compound & symmetry & case & theory & remark & result & measured \\
\hline
MnPdFe2 & P3m1, No. 156 & ε_biax = +2% in the (0001) plane & GGA-PBEsol & not the ground state; doubtful & calculated band gap E_g 0.0 eV & - \\
Se5S & C2, No. 5 & - & PBE+rVV10L & - & directional harmonic mean hole mass ⟨1/m_h*⟩⁻¹ 0.290 m0 & - \\
La5Si5I3 & C2/m, No. 12 & ε_biax = -2% in the (001) plane & PET-OMat-S (machine-learned potential) & - & average volume per atom 29 Å³/atom & - \\
zinc-blende SiGe & - & - & GGA-PBE & - & energy relative to wurtzite -13.33 meV per atom & - \\
PtNa2O2 & Immm, No. 71 & ε_biax = -1.2% in the (001) plane & PET-OMAD-S (machine-learned potential) & - & strain energy 1.573 meV per atom; half-trace of the in-plane stress tensor (compression negative) -1.738 GPa & - \\
MoTiN2 & P-6m2, No. 187 & - & optB88-vdW & - & D(E) averaged from about 0.2 eV below to about 0.2 eV above E_F 0.342 states/eV per atom; mean carrier speed at the Fermi energy 2.067 10⁵ m/s & - \\
Bi4S3Te3 & P2/m, No. 10 & - & MACE-MPA-0+D3(BJ) (machine-learned potential) & - & bulk modulus B_0 38 GPa & - \\
AlGaInP3 & P3m1, No. 156 & P3m1-type order, 0% pairs of dissimilar atoms & PBE+D3 & doubtful: it includes the strain energy of another functional's geometry & ΔE relative to the P3m1 ordered structure (33% unlike pairs) -0.509 meV per atom & - \\
In2GaAlO6 & P-6m2 & - & GGA-PBEsol & - & elastic stiffness c33 298.2 GPa; elastic stiffness c44 101.9 GPa; Poisson's ratio (Hill) 0.311; polycrystalline P-wave velocity 6.960 km/s; aggregate shear-wave velocity V_S 3.645 km/s; elastic-constant Debye temperature T_D 541.6 K & - \\
B2 NiAl & - & ε_biax = +1.5% in the (111) plane & GGA-PBE & - & cell length a 2.915 angstrom; theoretical density 5.744 g/cc; mean NN distance 2.488 angstrom; minimum distance from Ni to its nearest neighbors 2.488 angstrom; longest Ni bond length in the first coordination shell 2.537 angstrom; ε_zz (z normal to the (111) plane) -0.706 % & unstrained NiAl (Pm-3m): a = 2.887 Å (298 K), density = 5.9 g/cm³ (298 K) \\
SnCdI4 & C2/m, No. 12 & - & LDA & - & bulk modulus B_0 18 GPa & - \\
Fe2YLaO6 & P4/mmm, No. 123 & - & GGA-PBE & - & formation energy -2.3 eV atom⁻¹ & - \\
Cu3NiPt & R3m, No. 160 & ε_biax = +1% in the (0001) plane & LDA & - & D(E) averaged from about 0.2 eV below to about 0.2 eV above E_F 0.788 states/eV per atom; spin polarisation near the Fermi level -37.18 %; highest spin moment of any atom 0.351 Bohr magnetons & - \\
Ti2ZrHfO8 & Cmm2, No. 35 & -1% [100] uniaxial strain & PET-MAD-S 1.6 (machine-learned potential) & - & average volume per atom 11 Å³/atom & - \\
rhombohedral Sb & R-3m & - & r²SCAN & without LO-TO splitting & highest Γ-point phonon frequency 157 cm^-1 & highest zone-centre phonon = 149.8 cm⁻¹ (A7 (Sb-I), 300 K, Raman spectroscopy) \\
lithium nickel oxide & C2/m, No. 12 & at 10 GPa & GGA-PBEsol & - & average volume per atom 8 Å³/atom & - \\